First-principles data

clean (111) surface of copper, reaction tBuCOOH → O2CtBu* + H* (by O-H scission; tBuCOOH = pivalic acid), 0.88 nm² cell, gas at 10 Pa by transition-state theory on r2SCAN+rVV10 (remark: this method missed its lab check on sticking probabilities; assumes that the H is carried off) -> log10 of the net rate per site in s⁻¹ at 150 °C, for this reaction in the absence of competing ones 3.8, log10 of the net rate per site in s⁻¹ at 250 °C, for this reaction in the absence of competing ones 3.1, log10 of the net rate per site in s⁻¹ at 350 °C, for this reaction in the absence of competing ones 2.7, log10 of the net rate per site in s⁻¹ at 450 °C, for this reaction in the absence of competing ones 2.4
GaN, Ni substituting for Ga (NiGa), charge -1, spin 1, about C1 symmetry, nucleus: Ga with 4 N at 1.91 to 1.96 Å, 3.13 Å from the atom with the most spin by r2SCAN on HSE06 geometries -> CQ(⁶⁹Ga) -9.51 MHz, Voronoi spin population of the atom 0.003 electrons
pristine platinum (111) surface, one impact of a neutral 6.8 eV Xe atom, incident at 30° from the normal, on a line that passes 0.83 Å from Pt at the top and 1.94 Å from Pt at the top, slab at 0 K, depths below the host's highest atom, negative above it by r2SCAN molecular dynamics (remark: one trajectory, not a mean) -> distance from the projectile to the nearest atom at 1.3 fs 4.47 angstrom, distance from the projectile to the nearest atom at 24 fs 3.87 angstrom, distance from the projectile to the nearest atom at 44.4 fs 3.38 angstrom, distance from the projectile to the nearest atom at 65.1 fs 2.83 angstrom, distance from the projectile to the nearest atom at 87.2 fs 2.26 angstrom, distance from the projectile to the nearest atom at 103.4 fs 2.11 angstrom
gas-phase dissociative electron attachment e⁻ + SiF3(SMe) → SiF3 + SMe⁻ by CCSD(T)//ωB97X-D3(BJ) (remark: not checked against measurements) -> thermodynamic threshold (T = 0 K) 2.22 eV
aqueous conversion of [RuF2(OH)3(H2O)]⁻ (octahedral, triplet) to [RuF2(OH)3]⁻ (trigonal bipyramidal, singlet), balanced by liquid water by LC-ωPBE-D3(BJ)/SMD//B3LYP-D4 with no outer waters (remark: not checked against measurements) -> standard Gibbs energy difference (products − reactants) at 25 °C 27.4 kJ mol⁻¹
TaRhSi in Pnma, axes b < a < c by DFT-r2SCAN -> a 6.378 angstrom, length of lattice vector b 3.738 angstrom, lattice parameter c 7.293 angstrom [lab value: a = 6.366, b = 3.747, c = 7.298 Å (diffraction, on the paper's own axes)]
asymmetric 51.7° grain boundary (6 -8 5)/(2 0 -1) (Σ25) in fcc Rh by DFT-r2SCAN -> largest-hole radius (distance to nearest atomic nucleus) 2.20 angstrom
clean (110) surface of molybdenum, reaction [C6H17N2Si]* + Ru(tmm)(CO)3 → [C6H17N2Si]Ru(tmm)(CO)2* + CO (Ru(tmm)(CO)3 = tricarbonyl(trimethylenemethane)ruthenium) at a full inhibitor layer of bis(dimethylamino)dimethylsilane (bound by SiMe2(NMe2)2 → SiC6H17N2* + ½ H2; 2.0 per nm²), 1.54 nm² cell by optB88-vdW//r2SCAN+rVV10 (remark: not checked against measurements; from a constrained structure, not a true saddle; the true top may be higher) -> apparent activation energy relative to the separated reactants 1.36 eV, activation energy Ea referenced to the adsorbed state 1.96 eV
amorphous InGaZnO_x (In/Ga/Zn molar ratio 2/1/1), O atom (neighbours In at 2.05 Å (which has 5 O), In at 2.10 Å (5 O), In at 2.12 Å (4 O); 2.32 Å from the defect) at an O vacancy (charge +1; the missing O was bonded to 3 In; nearest metals In at 1.8 Å, In at 2.1 Å, In at 2.3 Å, In at 3.1 Å and Ga at 3.3 Å) by DFT-r2SCAN (remark: not checked against measurements; a learned potential made the glass; it may ionize in a larger cell; this form is never the stable one in HSE06) -> ¹⁷O isotropic hyperfine coupling constant -88.0 MHz, principal value of A(¹⁷O) with the smallest magnitude -81.0 MHz, intermediate-magnitude principal value of the ¹⁷O hyperfine tensor -82.0 MHz, oxygen-17 principal hyperfine parameter A of largest magnitude -100 MHz
gas-phase reaction Si(OMe)3(OEt) → Si(OMe)2(OEt) + OMe by a collision-limit estimate on ωB97M(2)//PBE0-D3(BJ) (remark: not checked against measurements) -> log10 of the upper-bound first-order rate constant (s⁻¹) in the high-pressure limit at 200 °C -37.8, log10 of the upper-bound first-order rate constant (s⁻¹) in the high-pressure limit at 300 °C -27.8, log10 of the upper-bound first-order rate constant (s⁻¹) in the high-pressure limit at 400 °C -20.7
monoclinic HfO₂, Re substituting for Hf (ReHf), in its lowest form at each charge by DFT-HSE06 (remark: the supercell may bias an open shell's anisotropy; not checked against measurements) -> sensitivity of the defect formation energy to biaxial tensile strain in the (001) plane, charge state -1, electron chemical potential at the VBM 0 meV/%, strain sensitivity of the charged-state formation energy at the VBM, q = -1, uniaxial tensile stress along [100], signed per unit tensile strain -58 meV/%
clean (0001) surface of ruthenium, tetrakis(dimethylamido)hafnium adsorbed on a full inhibitor layer of N,N-dimethylaniline (bound by PhNMe2 → C8H10N* + ½ H2; 1.9 per nm²), less one molecule per cell,, 1.57 nm² cell by rev-vdW-DF2//r2SCAN+rVV10 (remark: not checked against measurements) -> E_ads of the molecule (negative = bound) -1.85 eV
gas-phase reaction Ga(thd) → Ga + thd, thd: 2,2,6,6-tetramethyl-3,5-heptanedionato by ωB97M(2)//PBE0-D3(BJ) (remark: not checked against measurements) -> bond strength as the dissociation enthalpy at T = 298 K 434.7 kJ mol⁻¹
H/Si(100)-(2×1) at 1 ML coverage (one H on each dimerized Si), band of the Si-Si stretch of Si bonded to C, two O and Si (mixed with the motion of the slab's own bonds; one mode per cell) at the reacting site after the step Si-H* + Si(nPr)(OMe)3 → Si-Si(nPr)(OMe)2* + MeOH, 1.2 nm² cell by DFT-PBEsol (remark: the product may have lower forms) -> harmonic wavenumber 466 cm^-1
Ge in Fd-3m, slip by 1/2[1-10] on (111), in the shuffle set, under 2% tensile biaxial strain in the plane by HSE06 on r2SCAN geometries (remark: not checked against measurements) -> γus (normal and lateral relaxation) 1568 mJ/m²
H interstitial in amorphous InGaZnO₄ (cooling rate 3 K/ps), charge -1, as a hydroxyl whose O is bonded to In at 2.08 Å, In at 2.16 Å, with the next O 1.8 Å from H by DFT-r2SCAN (remark: a learned potential made the glass; this method's wavenumbers just missed their lab check) -> harmonic O-H stretching frequency 3356 cm^-1, r(O–H) 0.981 angstrom, Bader charge of H 0.60 e
wurtzite BeO in P6₃mc, Cr substituting for Be (CrBe), charge -1, 5 unpaired electrons, no free-carrier scattering, averaged over directions by PBEsol (partly with r2SCAN force constants) + T-matrix and Boltzmann transport (remark: the same calculation in r2SCAN missed its lab check on dopants that give free carriers; the defect's scattering is probably a little low; leaves out scattering by the defect's spin or reorientation) -> concentration of defects at which the phonon thermal conductivity at 300 K falls by 10% 5.3e+18 per cm³, concentration of defects at which the phonon thermal conductivity at 300 K falls by 50% 6.7e+19 per cm³
indium-doped wurtzite AlN, 25% of cation sites, column-ordered along the c direction, stress-free, Al36In12N48 cell by DFT (LDA) (remark: not checked against measurements) -> lattice constant a 3.188 angstrom, lattice constant c 5.126 angstrom
dissociation of adsorbed AlH(CH₃)₂F into adsorbed Al(CH₃)₂F and H on the Al/Ir-terminated IrAl(110) surface by harmonic transition-state theory on r2SCAN+rVV10//rev-vdW-DF2 (remark: the same calculation in rev-vdW-DF2 missed its lab check on barriers) -> log10(k_rev/s⁻¹) at 300 °C, per site at unit coverages 11.3
Si₂N₂O in Cmc2₁, Sn substituting for Si (SnSi), net spin 1 μB at charge -1 and 0 μB at charge -2 by HSE06 + one-dimensional multiphonon theory (remark: one charge is never the lowest (negative U); one vibration describes it poorly; such values missed their lab check badly, and real capture can be far faster) -> electron-capture cross section of the -1 charge state at 300 K, direct multiphonon process 4.1e-18 cm², electron-capture cross section of the -1 charge state at 150 K, direct multiphonon process 3.7e-19 cm², electron-capture cross section of the -1 charge state at 450 K, direct multiphonon process 1.3e-17 cm², Cn (300 K, direct multiphonon capture, defect charge q = -1 before capture) 7.1e-11 cm³/s, local Arrhenius activation energy of the electron-capture cross-section σn at about 300 K, trap charge -1 before capture 0.08 eV
reaction HONO(g) + e⁻ → NO⁺(g) + OH(g) + 2e⁻, parent molecule: nitrous acid by PBE0-D3(BJ)//ωB97X-D3(BJ) -> thermodynamic threshold (T = 0 K) 11.66 eV
the reaction Ir(Me-amd)(CO)* → Ir(Me-amd)* + CO* on Ir(111), Me-amd: N,N'-dimethylacetamidinate by r2SCAN+rVV10//rev-vdW-DF2 (remark: the same calculation in rev-vdW-DF2 missed its lab check) -> reaction barrier measured from the adsorbed reactant 0.67 eV
w-Al₀.₈₃Sc₀.₁₇N:In with In at 8.33% of cation sites, stress-free, one quasi-random Al36Sc8In4N48 cell, single domain by DFT-PBEsol (remark: not checked against measurements) -> piezoelectric tensor element e33 1.89 C/m², piezoelectric tensor element e31 -0.68 C/m², piezoelectric tensor element e15 -0.33 C/m², substrate-clamped piezoelectric coefficient (e31,f) -1.55 C/m²
amorphous In-Ga oxide (In:Ga = 2:1), O atom (bonded to 2 In and 2 Ga at 1.90 to 2.29 Å), defect-free, quenched sample 2 by HSE06 on r2SCAN geometries (remark: such values missed their lab check; a learned potential made the glass) -> NQCC C_Q for ¹⁷O 3.41 MHz
sodium in place of an tantalum atom in amorphous Ta₅₀N₃₂O₁₈, mean over sites by RPBE on r2SCAN geometries (remark: not checked against measurements; a learned potential made the glass) -> site-substitution energy against elemental bulk Na and Ta 1.23 eV
gas-phase reaction Al(CH3)2I → Al(CH3) + CH3I by r2SCAN-D4//PBE0-D3(BJ) (remark: not checked against measurements) -> ΔH_rxn at 298 K 336.5 kJ mol⁻¹
single Sc adatom on a free-standing pristine hexagonal SiO₂ bilayer by RPBE on r2SCAN+rVV10 geometries (remark: not checked against measurements; assumes that the spin changes freely) -> penetration barrier through the sheet from the landing site 1.17 eV
amorphous In-Ga-Zn oxide (In:Ga:Zn = 2:1:2), O atom (bonded to 3 In and 1 Zn; 3.97 Å from the defect) at interstitial H (charge -1; as a hydroxyl; nearest metals Ga at 2.4 Å, Zn at 2.4 Å, Zn at 2.6 Å, Zn at 2.7 Å and Zn at 2.9 Å) by LAK on r2SCAN geometries (remark: such values missed their lab check; a learned potential made the glass; metals trap two of the electrons, and in HSE06 such forms are almost never as stable as charge +1; includes a lasting rearrangement of the glass) -> NQCC C_Q for ¹⁷O -2.11 MHz
reactant complex of the gas-phase oxidative addition Ru(dmbd)(CO)2 + Si2H6 → Ru(SiH3)2(dmbd)(CO)2, singlet; dmbd: 2,3-dimethylbutadiene by ωB97X-D3(BJ) -> entropy change from the isolated reactants at 298 K and 1 bar -183.9 J/(mol K), internuclear distance R(Ru–H) of the additional bond between the two reactant fragments 1.64 angstrom, Mayer bond index of the additional Ru–H bond joining the two reactants 0.54, net Hirshfeld charge on the first reactant moiety 0.19 e
interstitial Ru impurity in hydrogenated silicon carbonitride dielectric (amorphous SiCN:H, [H] = 21 at.%), charge +3, Fermi level at mid-gap, mean over cells' lowest sites by PBEsol on r2SCAN geometries (remark: not checked against measurements; the glass is a bond-switching model; the guest binds to a flaw of the glass in some cells; the glass settled further in some cells; this method may prefer other sites) -> formation energy in the Ru-rich limit (bulk Ru reference) 5.21 eV, dissolution energy with respect to a free Ru atom -2.55 eV
gas-phase ion-pair formation e⁻ + GeMe3(CF3) → GeMe2(CF3)⁺ + CH3⁻ + e⁻ by r2SCAN-D4//ωB97X-D3(BJ) (remark: not checked against measurements) -> thermodynamic threshold (T = 0 K) 10.63 eV
amorphous Al2O3 with 7.2 OH per nm², reaction [C5H7O2]* + Ru(EtCp)2 → EtCp* + [C5H7O2]Ru(EtCp)* (Ru(EtCp)2 = bis(ethylcyclopentadienyl)ruthenium) at a full inhibitor layer of acetylacetone (enol) (bound by Hacac + OH* → C5H7O2* + H2O; 3.6 per nm²), 1.11 nm² cell by r2SCAN+rVV10 (remark: not checked against measurements; a surface atom is drawn up, over an unknown barrier; crowded by its periodic images; from a constrained structure, not a true saddle; one patch of a glass that a learned potential made; the slab has a lower form) -> activation energy Ea referenced to the adsorbed state 4.34 eV